Relaxed structures from a DFT study of Er on C's site in Si2CN4 (Aea2)

They can include metastable forms and reference structures, such as a clean host or a free molecule. Learned potentials proposed many of the starting structures, and made any amorphous part.

A periodic cell (C11ErN48Si24, charge +3), relaxed in r2SCAN with forces of up to 0.15 eV/Å left:
84
Lattice="10.9346 0 0 5.4673 -6.963 -7.2743 5.4673 6.963 -7.2743" pbc="T T T"
C 16.438 -0.058 -14.302
N 10.968 0.127 -13.97
N 13.755 -1.197 -11.912
C 13.676 0.004 -11.896
C 19.091 0.024 -11.815
N 13.6 1.207 -11.827
N 18.948 1.22 -11.844
N 19.231 -1.174 -11.728
Si 7.648 -4.186 -9.71
Si 13.136 -4.073 -9.699
Si 10.387 -2.851 -9.674
Si 15.833 -2.701 -9.715
Si 11.486 2.744 -9.682
Si 16.914 2.861 -9.703
Si 8.775 4.084 -9.687
Si 14.173 4.136 -9.713
N 16.38 -1.16 -9.358
C 10.959 -0.067 -9.388
C 16.419 0.052 -9.422
N 11.222 1.109 -9.403
N 16.465 1.256 -9.421
N 10.704 -1.245 -9.301
N 11.61 -3.858 -8.957
N 16.985 -3.865 -8.98
N 15.718 3.908 -8.963
N 8.864 -3.295 -8.937
N 14.331 -3.076 -8.944
N 7.489 3.221 -8.944
N 12.986 3.203 -8.926
N 10.256 3.695 -8.933
N 16.184 6.188 -7.452
Si 11.465 -4.197 -7.268
Si 5.984 -4.051 -7.252
Si 8.72 -2.843 -7.279
Si 7.645 2.813 -7.273
Si 10.412 4.089 -7.265
Si 15.843 4.201 -7.279
Si 14.163 -2.755 -7.25
Si 13.164 2.849 -7.244
C 8.091 -0.035 -7.07
N 11.141 -5.825 -6.989
N 8.305 -1.227 -7.048
C 13.772 0.069 -6.973
N 7.863 1.152 -7.038
N 10.811 5.71 -7.025
N 13.886 -1.132 -6.921
N 13.673 1.272 -6.949
N 7.493 -3.837 -6.524
N 12.967 -3.761 -6.526
N 10.227 -3.223 -6.539
N 15.679 -3.206 -6.495
N 11.62 3.105 -6.499
N 6.152 3.326 -6.514
N 8.896 3.729 -6.523
N 14.334 3.94 -6.518
Si 10.38 -2.842 -4.886
Si 8.71 4.157 -4.869
Si 7.665 -4.173 -4.828
Si 13.13 -4.121 -4.846
Si 4.952 -2.811 -4.809
Si 5.975 2.848 -4.848
Si 11.447 2.841 -4.823
Si 14.183 4.203 -4.805
N 10.739 -1.149 -4.723
C 5.489 0.008 -4.674
N 5.593 1.212 -4.675
N 5.392 -1.196 -4.613
C 10.872 0.032 -4.623
N 10.973 1.224 -4.292
N 6.149 -3.829 -4.085
N 11.615 -3.723 -4.094
N 3.42 -3.154 -4.092
N 8.867 -3.136 -4.111
N 12.985 3.141 -4.097
N 7.506 3.173 -4.1
N 4.765 3.808 -4.083
N 10.238 3.843 -4.099
N 8.352 -1.13 -2.21
C 2.676 -0.057 -2.151
C 8.184 0.055 -2.211
N 3.065 -1.177 -2.129
N 2.124 1.058 -2.102
N 8.341 1.281 -2.12
Er 10.716 0.77 -1.888

A periodic cell (C11ErN48Si24, charge -1), relaxed in r2SCAN with forces of up to 0.41 eV/Å left:
84
Lattice="10.9346 0 0 5.4673 -6.963 -7.2743 5.4673 6.963 -7.2743" pbc="T T T"
C 16.375 0.023 -14.305
N 13.719 -1.126 -12.024
C 19.15 0.018 -11.899
N 19.016 1.218 -11.889
N 19.273 -1.179 -11.832
C 13.616 0.025 -11.55
N 13.434 1.17 -11.279
Si 10.412 -2.801 -9.754
Si 14.114 4.035 -9.759
Si 13.098 -4.207 -9.715
Si 7.677 -4.058 -9.704
Si 15.846 -2.888 -9.668
N 10.96 -1.199 -9.658
Si 11.383 2.815 -9.716
Si 16.855 2.784 -9.691
Si 8.651 4.161 -9.676
C 10.927 0.005 -9.56
N 16.205 -1.255 -9.409
C 16.408 -0.064 -9.449
N 16.624 1.12 -9.437
N 10.904 1.205 -9.418
N 11.585 -3.808 -8.965
N 14.324 -3.252 -8.953
N 8.884 -3.071 -8.967
N 15.607 3.699 -8.97
N 17.092 -3.845 -8.916
N 12.879 3.143 -8.938
N 7.433 3.202 -8.937
N 10.169 3.811 -8.942
N 9.082 -0.825 -7.387
Si 11.432 -4.113 -7.28
Si 14.184 -2.857 -7.283
Si 8.807 -2.507 -7.307
Si 13.069 2.806 -7.271
Si 7.577 2.862 -7.253
Si 10.335 4.161 -7.27
Si 15.823 4.258 -7.303
Si 6.224 -3.888 -7.161
C 8.564 0.235 -7.15
N 13.837 -1.206 -7.094
C 13.612 -0.021 -7.06
N 5.393 5.794 -7.104
N 11.083 -5.752 -6.984
N 13.388 1.164 -6.971
N 10.69 5.798 -7.014
N 8.101 1.313 -6.867
Er 7.225 6.555 -6.891
N 12.94 -3.774 -6.521
N 15.657 -3.252 -6.507
N 10.219 -3.168 -6.536
N 6.049 3.107 -6.544
N 11.526 3.168 -6.518
N 14.275 3.791 -6.548
N 8.763 3.943 -6.541
N 6.875 -5.251 -6.354
N 7.431 -2.888 -6.444
Si 7.504 -4.203 -5.035
Si 5.948 2.795 -4.874
Si 14.159 4.159 -4.888
Si 13.084 -4.139 -4.845
Si 10.317 -2.877 -4.841
Si 4.854 -2.812 -4.844
Si 11.41 2.793 -4.841
Si 8.674 4.182 -4.819
N 5.11 -1.16 -4.612
C 5.401 0.006 -4.587
C 10.877 -0.038 -4.576
N 10.691 -1.229 -4.546
N 5.667 1.178 -4.482
N 11.073 1.158 -4.545
N 11.559 -3.837 -4.101
N 6.073 -3.732 -4.083
N 8.823 -3.317 -4.147
N 3.318 -3.119 -4.077
N 7.459 3.204 -4.102
N 12.919 3.216 -4.104
N 4.718 3.741 -4.125
N 10.189 3.768 -4.089
N 8.245 -1.275 -2.297
C 8.129 -0.078 -2.271
N 2.697 1.243 -2.282
C 2.765 0.048 -2.215
N 7.994 1.127 -2.209
N 2.782 -1.152 -1.945

A periodic cell (C11ErN48Si24, charge -2, atomic moments summing to 0.6 μB), relaxed in r2SCAN with forces of up to 0.24 eV/Å left:
84
Lattice="10.9346 0 0 5.4673 -6.963 -7.2743 5.4673 6.963 -7.2743" pbc="T T T"
C 16.376 0.007 -14.327
Er 11.149 -0.216 -12.702
C 19.596 0.191 -12.056
N 19.821 -1.063 -11.972
N 13.613 -1.2 -11.887
N 18.686 1.055 -11.862
C 13.682 0.005 -11.629
N 13.531 1.177 -11.404
Si 10.462 -2.822 -9.78
N 11.025 -1.19 -9.788
Si 14.146 4.028 -9.78
Si 13.141 -4.22 -9.72
Si 7.721 -4.068 -9.708
Si 15.887 -2.871 -9.667
Si 16.889 2.805 -9.71
Si 11.413 2.852 -9.701
Si 8.682 4.17 -9.724
C 10.976 0.008 -9.579
N 16.221 -1.233 -9.392
C 16.434 -0.041 -9.441
N 16.646 1.142 -9.424
N 10.953 1.206 -9.428
N 11.636 -3.791 -8.97
N 14.358 -3.253 -8.965
N 8.941 -3.055 -8.992
N 7.462 3.232 -8.957
N 15.627 3.685 -8.982
N 17.127 -3.83 -8.916
N 12.922 3.127 -8.94
N 10.191 3.812 -8.937
N 9.076 -0.848 -7.398
Si 11.448 -4.141 -7.291
Si 14.178 -2.883 -7.29
Si 8.865 -2.538 -7.332
Si 13.112 2.794 -7.268
Si 7.622 2.899 -7.28
Si 10.38 4.158 -7.263
Si 15.863 4.244 -7.325
Si 6.205 -3.969 -7.161
C 8.559 0.224 -7.197
N 10.967 -5.753 -7.075
N 13.723 -1.252 -7.103
C 13.592 -0.052 -7.073
N 5.404 5.779 -7.14
N 13.447 1.145 -6.994
N 8.091 1.306 -6.956
N 10.839 5.765 -6.98
N 6.094 3.096 -6.563
N 14.322 3.761 -6.556
N 12.971 -3.859 -6.541
N 15.676 -3.201 -6.543
N 10.292 -3.128 -6.546
N 7.519 -3.047 -6.495
N 11.574 3.144 -6.523
N 8.851 3.87 -6.521
N 6.581 -5.31 -6.215
Si 7.502 -4.238 -5.069
Si 4.866 -2.858 -4.86
Si 6.005 2.741 -4.903
Si 14.249 4.226 -4.909
Si 13.079 -4.244 -4.85
Si 10.334 -2.846 -4.844
Si 11.476 2.836 -4.832
Si 8.704 4.156 -4.833
N 5.075 -1.194 -4.643
N 10.667 -1.177 -4.568
C 5.411 -0.042 -4.628
C 10.923 0.002 -4.57
N 5.732 1.118 -4.548
N 11.181 1.189 -4.521
N 8.831 -3.298 -4.17
N 11.582 -3.787 -4.11
N 6.121 -3.703 -4.058
N 3.366 -3.253 -4.102
N 7.515 3.132 -4.12
N 12.97 3.326 -4.099
N 4.791 3.685 -4.139
N 10.23 3.795 -4.091
N 8.247 -1.286 -2.303
N 2.897 -1.137 -2.267
C 8.14 -0.09 -2.257
C 2.8 0.067 -2.287
N 2.744 1.275 -2.291
N 8.007 1.114 -2.171

A periodic cell (C11ErN48Si24, charge -3), relaxed in r2SCAN with forces of up to 0.44 eV/Å left:
84
Lattice="10.9346 0 0 5.4673 -6.963 -7.2743 5.4673 6.963 -7.2743" pbc="T T T"
C 16.41 -0.038 -14.283
N 13.781 -1.1 -12.151
N 19.245 -1.227 -11.78
C 19.132 -0.027 -11.846
N 19 1.175 -11.832
C 13.658 0.038 -11.67
N 13.503 1.176 -11.336
Si 13.113 -4.204 -9.704
Si 10.403 -2.849 -9.72
Si 11.402 2.806 -9.697
Si 16.897 2.815 -9.665
Si 14.136 4.025 -9.743
Si 8.667 4.286 -9.65
Si 7.661 -4.233 -9.626
Si 15.838 -2.847 -9.645
N 10.977 -1.246 -9.626
C 10.971 -0.038 -9.556
N 16.028 -1.178 -9.402
C 16.36 -0.016 -9.434
N 16.689 1.141 -9.415
N 10.979 1.164 -9.44
N 15.62 3.689 -8.95
N 11.596 -3.847 -8.94
N 17.092 -3.724 -8.878
N 14.322 -3.254 -8.926
N 8.886 -3.123 -8.946
N 12.906 3.132 -8.915
N 7.47 3.22 -8.934
N 10.191 3.764 -8.923
N 9.134 -0.829 -7.386
Si 11.435 -4.168 -7.256
Si 14.169 -2.877 -7.252
Si 8.831 -2.521 -7.306
Si 7.598 2.869 -7.263
Si 10.381 4.108 -7.264
Si 15.856 4.326 -7.296
Er 7.214 6.78 -7.333
C 8.551 0.21 -7.183
Si 13.117 2.796 -7.246
N 16.316 5.874 -7.2
Si 6.235 -3.811 -7.139
N 13.709 -1.25 -7.056
N 11.035 -5.798 -6.97
C 13.602 -0.048 -7.041
N 13.484 1.153 -6.995
N 10.838 5.724 -6.969
N 7.997 1.254 -6.941
N 12.957 -3.851 -6.498
N 10.242 -3.189 -6.519
N 15.657 -3.197 -6.482
N 11.575 3.119 -6.491
N 6.088 3.17 -6.528
N 8.85 3.821 -6.513
N 14.31 3.787 -6.515
N 7.455 -2.827 -6.414
N 6.835 -5.178 -6.317
Si 7.507 -4.199 -5.017
Si 5.978 2.818 -4.87
Si 13.116 -4.159 -4.804
Si 10.338 -2.883 -4.826
Si 4.863 -2.793 -4.809
Si 11.428 2.775 -4.802
Si 14.156 4.101 -4.839
Si 8.704 4.2 -4.838
N 5.206 -1.156 -4.619
C 5.436 0.02 -4.581
C 10.856 -0.04 -4.562
N 10.705 -1.236 -4.547
N 5.737 1.189 -4.518
N 10.955 1.167 -4.545
N 11.581 -3.838 -4.084
N 6.094 -3.711 -4.05
N 8.842 -3.305 -4.131
N 3.345 -3.133 -4.061
N 12.943 3.129 -4.06
N 7.482 3.244 -4.079
N 4.733 3.72 -4.098
N 10.217 3.8 -4.069
C 2.813 0.056 -2.691
N 8.25 -1.28 -2.286
C 8.146 -0.083 -2.274
N 8.021 1.124 -2.227
N 2.87 -1.098 -1.926
N 2.389 1.114 -1.923

A periodic cell (C11ErN48Si24, charge -3), relaxed in r2SCAN:
84
Lattice="10.9346 0 0 5.4673 -6.963 -7.2743 5.4673 6.963 -7.2743" pbc="T T T"
C 16.391 -0.003 -14.281
N 18.985 1.12 -11.962
N 13.759 -1.223 -11.853
C 13.617 -0.023 -11.898
N 13.484 1.174 -11.864
C 19.136 -0.028 -11.511
N 19.343 -1.168 -11.22
Si 7.741 -4.007 -9.753
Si 10.505 -2.829 -9.69
Si 15.909 -2.774 -9.68
Si 11.459 2.832 -9.736
Si 8.744 4.211 -9.704
Si 14.129 4.252 -9.717
Si 13.231 -4.339 -9.639
N 10.918 1.215 -9.628
Si 16.89 2.941 -9.637
C 10.946 0.007 -9.549
N 10.963 -1.196 -9.422
N 16.139 -1.091 -9.444
C 16.352 0.096 -9.435
N 16.553 1.289 -9.374
N 17.192 -3.646 -8.963
N 14.399 -3.191 -8.954
N 12.973 3.118 -8.963
N 11.698 -3.821 -8.923
N 8.987 -3.135 -8.926
N 7.506 3.275 -8.939
N 10.25 3.809 -8.948
N 15.668 3.904 -8.889
N 12.826 0.853 -7.394
Si 6.057 -4.268 -7.304
Si 11.513 -4.162 -7.263
Si 14.258 -2.886 -7.272
Si 8.801 -2.784 -7.262
Si 13.062 2.554 -7.318
Si 7.657 2.895 -7.268
Si 10.424 4.129 -7.266
C 13.322 -0.221 -7.167
N 5.694 -5.829 -7.121
C 8.254 0.055 -7.073
N 8.016 1.238 -7.099
Si 15.61 3.969 -7.138
Er 14.691 -6.483 -6.955
N 8.496 -1.126 -7.011
N 10.789 5.764 -6.987
N 11.048 -5.766 -6.939
N 13.768 -1.311 -6.896
N 13.064 -3.922 -6.505
N 7.582 -3.73 -6.528
N 10.337 -3.137 -6.512
N 15.777 -3.149 -6.541
N 11.624 3.161 -6.528
N 6.189 3.281 -6.495
N 8.914 3.795 -6.503
N 14.421 2.924 -6.429
N 15.019 5.305 -6.26
Si 14.369 4.241 -5.009
Si 7.704 -4.139 -4.874
Si 4.962 -2.812 -4.877
Si 13.159 -4.184 -4.794
Si 10.431 -2.79 -4.826
Si 6.064 2.814 -4.832
Si 11.54 2.888 -4.828
Si 8.745 4.123 -4.811
N 5.755 1.159 -4.667
N 5.196 -1.177 -4.554
N 10.816 -1.151 -4.589
C 5.493 -0.011 -4.628
C 10.981 0.047 -4.578
N 11.169 1.24 -4.534
N 6.198 -3.733 -4.115
N 11.657 -3.747 -4.059
N 3.455 -3.214 -4.084
N 8.953 -3.246 -4.091
N 7.597 3.082 -4.067
N 13.035 3.332 -4.14
N 10.293 3.85 -4.098
N 4.845 3.718 -4.047
N 8.131 -1.121 -2.618
C 2.787 0.094 -2.279
N 2.667 1.29 -2.313
N 2.929 -1.111 -2.218
N 8.146 1.114 -1.782
C 8.43 -0.212 -1.712

A periodic cell (C11ErN48Si24, charge -1), relaxed in r2SCAN with forces of up to 0.17 eV/Å left:
84
Lattice="10.9346 0 0 5.4673 -6.963 -7.2743 5.4673 6.963 -7.2743" pbc="T T T"
C 16.393 0.002 -14.324
Er 11.309 -0.259 -12.671
N 13.636 -1.186 -11.921
N 19.73 -1.098 -11.949
C 19.209 0.007 -11.92
N 18.799 1.133 -11.846
C 13.738 0.018 -11.643
N 13.573 1.186 -11.423
Si 10.467 -2.817 -9.783
N 11.017 -1.179 -9.838
Si 14.142 4.043 -9.773
Si 13.149 -4.215 -9.726
Si 7.723 -4.076 -9.694
Si 15.89 -2.875 -9.668
Si 16.892 2.811 -9.706
Si 11.415 2.872 -9.713
Si 8.686 4.179 -9.714
C 10.968 0.02 -9.619
C 16.436 -0.042 -9.456
N 16.652 1.142 -9.465
N 10.933 1.219 -9.5
N 16.233 -1.235 -9.4
N 11.642 -3.782 -8.975
N 14.362 -3.246 -8.97
N 8.944 -3.047 -9.006
N 7.471 3.225 -8.962
N 15.634 3.7 -8.986
N 17.125 -3.839 -8.917
N 12.922 3.121 -8.949
N 10.198 3.822 -8.94
N 9.071 -0.857 -7.401
Si 11.448 -4.141 -7.299
Si 14.184 -2.879 -7.299
Si 8.87 -2.546 -7.341
Si 13.102 2.775 -7.283
Si 7.637 2.893 -7.285
Si 10.389 4.158 -7.265
Si 15.856 4.222 -7.319
Si 6.192 -3.984 -7.166
C 8.562 0.217 -7.197
N 10.994 -5.758 -7.061
N 13.699 -1.265 -7.1
C 13.572 -0.066 -7.083
N 5.33 5.77 -7.057
N 13.427 1.131 -7.013
N 8.104 1.303 -6.958
N 10.86 5.761 -6.968
N 10.295 -3.129 -6.55
N 6.107 3.095 -6.57
N 14.318 3.731 -6.556
N 12.978 -3.867 -6.545
N 15.681 -3.187 -6.546
N 7.53 -3.094 -6.51
N 11.575 3.135 -6.528
N 8.857 3.876 -6.529
N 6.555 -5.312 -6.182
Si 7.513 -4.217 -5.059
Si 13.073 -4.156 -4.857
Si 4.873 -2.829 -4.868
Si 10.332 -2.835 -4.852
Si 6.021 2.748 -4.907
Si 14.246 4.138 -4.913
Si 11.469 2.825 -4.838
Si 8.72 4.157 -4.841
N 5.053 -1.167 -4.64
N 10.673 -1.177 -4.566
C 5.405 -0.019 -4.615
C 10.929 0.002 -4.565
N 5.735 1.136 -4.524
N 11.192 1.186 -4.508
N 8.837 -3.276 -4.165
N 4.804 3.712 -4.155
N 11.578 -3.789 -4.113
N 6.126 -3.675 -4.066
N 3.373 -3.234 -4.1
N 7.522 3.151 -4.124
N 12.966 3.312 -4.092
N 10.242 3.803 -4.095
N 8.246 -1.278 -2.276
C 2.799 0.068 -2.269
N 2.755 1.276 -2.269
N 2.883 -1.136 -2.248
C 8.145 -0.081 -2.246
N 8.016 1.124 -2.169

A periodic cell (C11ErN48Si24, charge -3), relaxed in r2SCAN with forces of up to 0.43 eV/Å left:
84
Lattice="10.9346 0 0 5.4673 -6.963 -7.2743 5.4673 6.963 -7.2743" pbc="T T T"
C 16.399 0.012 -14.291
N 13.817 -1.107 -11.974
N 19.302 -1.16 -11.874
C 19.173 0.037 -11.905
N 19.034 1.237 -11.855
C 13.656 0.038 -11.519
N 13.441 1.176 -11.226
Si 14.111 4.013 -9.763
Si 7.724 -4.236 -9.735
Si 13.108 -4.206 -9.718
Si 10.396 -2.82 -9.746
Si 11.349 2.841 -9.705
Si 16.882 2.786 -9.687
Si 15.89 -2.926 -9.649
N 10.939 -1.204 -9.637
C 10.911 0.004 -9.561
Si 8.626 4.359 -9.648
N 16.219 -1.272 -9.397
C 16.436 -0.081 -9.447
N 16.666 1.103 -9.446
N 10.892 1.207 -9.438
N 11.601 -3.803 -8.96
N 8.881 -3.107 -8.974
N 7.453 3.218 -8.961
N 15.596 3.658 -8.974
N 17.117 -3.892 -8.912
N 14.345 -3.274 -8.949
N 12.864 3.143 -8.936
N 10.157 3.83 -8.933
N 9.027 -0.84 -7.395
Si 11.429 -4.121 -7.276
Si 14.195 -2.888 -7.28
Si 8.794 -2.54 -7.331
Si 13.057 2.79 -7.272
Si 7.595 2.903 -7.281
Si 10.342 4.173 -7.274
Si 15.795 4.288 -7.318
Si 6.233 -3.951 -7.162
C 8.533 0.236 -7.177
N 13.821 -1.236 -7.107
C 13.596 -0.05 -7.085
N 16.163 5.849 -7.143
N 11.045 -5.752 -6.985
N 13.367 1.133 -7.025
N 10.828 5.773 -6.96
Er 7.168 6.513 -6.966
N 8.09 1.329 -6.915
N 6.077 3.175 -6.552
N 12.943 -3.796 -6.515
N 15.663 -3.266 -6.505
N 10.229 -3.152 -6.542
N 7.434 -2.928 -6.451
N 11.519 3.144 -6.527
N 14.273 3.742 -6.54
N 8.791 3.937 -6.515
N 6.819 -5.278 -6.267
Si 7.478 -4.228 -5.015
Si 5.961 2.827 -4.889
Si 14.151 4.153 -4.887
Si 13.105 -4.112 -4.819
Si 10.312 -2.877 -4.842
Si 4.845 -2.793 -4.844
Si 11.424 2.796 -4.841
Si 8.699 4.197 -4.805
N 5.158 -1.139 -4.696
C 5.425 0.029 -4.643
C 10.873 -0.039 -4.581
N 5.726 1.194 -4.559
N 11.046 1.159 -4.59
N 10.677 -1.23 -4.538
N 8.819 -3.325 -4.152
N 11.558 -3.838 -4.104
N 6.067 -3.695 -4.062
N 3.316 -3.067 -4.073
N 7.465 3.232 -4.095
N 12.898 3.266 -4.106
N 4.724 3.749 -4.128
N 10.199 3.751 -4.071
N 2.783 1.137 -2.628
N 8.245 -1.285 -2.322
C 8.132 -0.089 -2.293
N 7.992 1.117 -2.238
N 2.78 -1.095 -1.792
C 2.483 0.229 -1.722

A periodic cell (C11ErN48Si24, charge -2, atomic moments summing to 0.6 μB), relaxed in r2SCAN with forces of up to 0.25 eV/Å left:
84
Lattice="10.9346 0 0 5.4673 -6.963 -7.2743 5.4673 6.963 -7.2743" pbc="T T T"
C 16.405 -0.03 -14.298
N 13.765 -1.08 -12.175
N 19.23 -1.229 -11.776
C 19.129 -0.027 -11.847
N 19.009 1.175 -11.839
C 13.639 0.049 -11.655
N 13.465 1.183 -11.323
Si 13.113 -4.199 -9.712
Si 10.409 -2.84 -9.726
Si 15.839 -2.849 -9.652
Si 11.409 2.801 -9.705
Si 16.885 2.809 -9.674
Si 14.137 4.032 -9.749
Si 8.679 4.214 -9.668
Si 7.665 -4.173 -9.63
N 10.973 -1.239 -9.628
C 10.964 -0.031 -9.556
N 16.052 -1.188 -9.399
C 16.367 -0.021 -9.428
N 16.68 1.14 -9.405
N 10.968 1.171 -9.44
N 15.622 3.698 -8.952
N 11.596 -3.842 -8.948
N 17.09 -3.743 -8.876
N 14.324 -3.251 -8.932
N 8.888 -3.112 -8.944
N 12.91 3.131 -8.921
N 7.462 3.216 -8.937
N 10.194 3.765 -8.929
N 9.133 -0.825 -7.39
Si 11.43 -4.161 -7.263
Si 14.168 -2.877 -7.258
Si 8.826 -2.513 -7.297
Si 13.116 2.799 -7.251
Si 7.596 2.866 -7.262
Si 10.383 4.111 -7.266
Si 15.86 4.31 -7.296
C 8.56 0.217 -7.178
N 5.427 5.849 -7.175
Er 7.244 6.721 -7.193
Si 6.241 -3.825 -7.129
N 13.724 -1.245 -7.053
N 11.026 -5.791 -6.981
C 13.612 -0.043 -7.041
N 13.492 1.159 -6.978
N 10.824 5.731 -6.997
N 8.019 1.266 -6.923
N 12.95 -3.843 -6.507
N 10.24 -3.181 -6.523
N 15.659 -3.205 -6.492
N 11.57 3.118 -6.494
N 6.08 3.15 -6.534
N 14.308 3.797 -6.524
N 8.835 3.854 -6.53
N 7.446 -2.81 -6.406
N 6.843 -5.209 -6.337
Si 7.511 -4.191 -5.037
Si 5.975 2.821 -4.872
Si 13.109 -4.168 -4.818
Si 10.334 -2.889 -4.827
Si 4.872 -2.802 -4.822
Si 11.424 2.779 -4.807
Si 14.156 4.112 -4.848
Si 8.698 4.212 -4.844
N 5.141 -1.147 -4.603
C 5.432 0.019 -4.59
C 10.858 -0.043 -4.565
N 10.717 -1.241 -4.548
N 5.723 1.188 -4.517
N 10.985 1.163 -4.532
N 11.58 -3.842 -4.091
N 6.102 -3.713 -4.06
N 8.837 -3.316 -4.136
N 3.345 -3.14 -4.074
N 12.949 3.121 -4.063
N 7.478 3.252 -4.089
N 4.728 3.722 -4.102
N 10.213 3.804 -4.078
C 2.799 0.037 -2.503
N 8.249 -1.277 -2.296
C 8.145 -0.078 -2.289
N 8.019 1.128 -2.249
N 2.873 -1.138 -1.944
N 2.444 1.148 -1.938

A periodic cell (C11ErN48Si24, charge -5), relaxed in r2SCAN with forces of up to 0.12 eV/Å left:
84
Lattice="10.9346 0 0 5.4673 -6.963 -7.2743 5.4673 6.963 -7.2743" pbc="T T T"
C 16.431 -0.044 -14.316
N 13.507 -1.023 -11.977
N 19.265 -1.234 -11.786
C 19.116 -0.037 -11.842
N 18.932 1.16 -11.838
N 13.377 1.226 -11.411
C 12.993 0.023 -11.214
C 11.734 -0.135 -10.162
N 11.34 -1.354 -9.888
Si 10.507 -2.758 -9.768
Si 11.43 2.63 -9.757
Si 13.113 -4.203 -9.7
N 11.192 0.973 -9.676
Si 16.879 2.843 -9.664
Si 14.105 4.02 -9.736
Si 7.702 -4.228 -9.6
Si 15.84 -2.827 -9.645
Si 8.683 4.256 -9.636
C 16.353 0.001 -9.408
N 16.645 1.167 -9.433
N 16.075 -1.172 -9.313
N 8.932 -3.07 -8.996
N 11.593 -3.891 -8.937
N 17.094 -3.725 -8.89
N 14.318 -3.231 -8.928
N 12.889 3.139 -8.899
N 7.446 3.229 -8.924
N 10.17 3.619 -8.917
N 15.602 3.703 -8.941
Si 8.842 -2.511 -7.354
N 9.154 -0.814 -7.427
Si 11.416 -4.175 -7.262
Si 14.145 -2.864 -7.257
Si 10.356 4.098 -7.285
Si 15.867 4.286 -7.272
C 8.647 0.258 -7.213
Si 13.077 2.812 -7.239
Si 7.623 2.913 -7.245
Si 6.227 -3.797 -7.14
N 13.669 -1.239 -7.06
N 10.902 5.716 -7.105
N 5.476 5.804 -7.148
Er 7.318 6.747 -7.091
C 13.554 -0.037 -7.031
N 13.44 1.163 -6.955
N 11.035 -5.806 -6.914
N 8.177 1.339 -6.941
N 12.94 -3.848 -6.499
N 10.243 -3.171 -6.523
N 15.637 -3.16 -6.502
N 7.468 -2.823 -6.47
N 6.081 3.086 -6.528
N 11.542 3.135 -6.461
N 14.291 3.789 -6.51
N 8.802 3.973 -6.496
N 6.709 -5.188 -6.331
Si 7.468 -4.299 -4.984
Si 5.988 2.782 -4.853
Si 13.094 -4.156 -4.804
Si 10.3 -2.87 -4.827
Si 4.845 -2.799 -4.818
Si 11.375 2.826 -4.771
Si 14.154 4.073 -4.823
Si 8.587 4.362 -4.78
N 5.079 -1.136 -4.682
N 10.668 -1.202 -4.571
C 5.41 0.009 -4.588
C 10.806 -0.002 -4.553
N 5.798 1.146 -4.475
N 10.889 1.208 -4.502
N 11.565 -3.807 -4.084
N 6.087 -3.642 -4.054
N 8.818 -3.293 -4.121
N 3.326 -3.142 -4.062
N 7.501 3.166 -4.089
N 4.714 3.65 -4.111
N 10.181 3.894 -4.071
N 12.921 3.119 -4.046
C 2.797 0.039 -2.638
N 8.241 -1.273 -2.264
C 8.163 -0.074 -2.235
N 8.073 1.135 -2.16
N 2.932 -1.111 -1.871
N 2.497 1.124 -1.846

A periodic cell (C11ErN48Si24, charge -5, atomic moments summing to 1.1 μB), relaxed in r2SCAN with forces of up to 0.13 eV/Å left:
84
Lattice="10.9346 0 0 5.4673 -6.963 -7.2743 5.4673 6.963 -7.2743" pbc="T T T"
C 16.427 -0.041 -14.325
Er 12.722 -0.256 -14.081
N 13.436 -1.061 -11.981
C 19.128 -0.038 -11.857
N 18.946 1.158 -11.853
N 19.27 -1.235 -11.804
N 13.47 1.238 -11.386
C 12.908 0.028 -11.194
C 11.76 -0.111 -10.231
N 11.349 -1.34 -9.877
Si 10.531 -2.722 -9.787
Si 11.433 2.621 -9.768
Si 13.108 -4.206 -9.704
Si 15.832 -2.835 -9.659
N 11.18 0.991 -9.681
Si 16.871 2.823 -9.673
Si 14.109 4.025 -9.748
Si 7.712 -4.148 -9.622
Si 8.688 4.204 -9.645
C 16.367 -0.013 -9.411
N 16.683 1.148 -9.419
N 16.084 -1.184 -9.326
N 11.585 -3.901 -8.95
N 8.94 -3.046 -9.009
N 17.096 -3.735 -8.907
N 14.317 -3.234 -8.933
N 7.436 3.236 -8.928
N 12.881 3.17 -8.905
N 10.167 3.632 -8.923
N 15.605 3.691 -8.945
Si 8.849 -2.502 -7.361
N 9.169 -0.809 -7.403
Si 11.417 -4.172 -7.276
Si 14.139 -2.853 -7.267
Si 13.068 2.814 -7.259
Si 10.356 4.096 -7.286
Si 15.859 4.262 -7.273
C 8.663 0.265 -7.209
Si 7.625 2.912 -7.246
Si 6.218 -3.79 -7.144
N 13.647 -1.234 -7.069
C 13.538 -0.033 -7.054
N 10.888 5.719 -7.123
N 5.448 5.785 -7.114
N 13.437 1.168 -6.96
N 11.039 -5.805 -6.924
N 8.192 1.349 -6.947
N 12.94 -3.843 -6.508
N 10.244 -3.175 -6.534
N 15.635 -3.126 -6.51
N 7.466 -2.826 -6.509
N 6.08 3.067 -6.535
N 11.538 3.133 -6.468
N 14.29 3.772 -6.521
N 8.8 3.98 -6.505
N 6.654 -5.186 -6.336
Si 7.462 -4.35 -4.959
Si 5.995 2.781 -4.857
Si 13.084 -4.168 -4.817
Si 10.294 -2.88 -4.837
Si 4.841 -2.796 -4.822
Si 11.381 2.826 -4.781
Si 14.171 4.078 -4.843
Si 8.575 4.362 -4.778
N 10.726 -1.217 -4.581
N 4.976 -1.117 -4.624
C 5.388 0.008 -4.581
C 10.846 -0.016 -4.565
N 5.791 1.138 -4.482
N 10.957 1.192 -4.498
N 11.557 -3.827 -4.092
N 6.086 -3.623 -4.061
N 8.808 -3.243 -4.138
N 3.311 -3.145 -4.068
N 7.509 3.137 -4.098
N 12.929 3.133 -4.06
N 4.715 3.637 -4.121
N 10.181 3.87 -4.079
C 2.804 0.036 -2.424
N 8.275 -1.265 -2.247
C 8.18 -0.068 -2.224
N 8.077 1.139 -2.149
N 2.924 -1.138 -1.862
N 2.563 1.192 -1.892
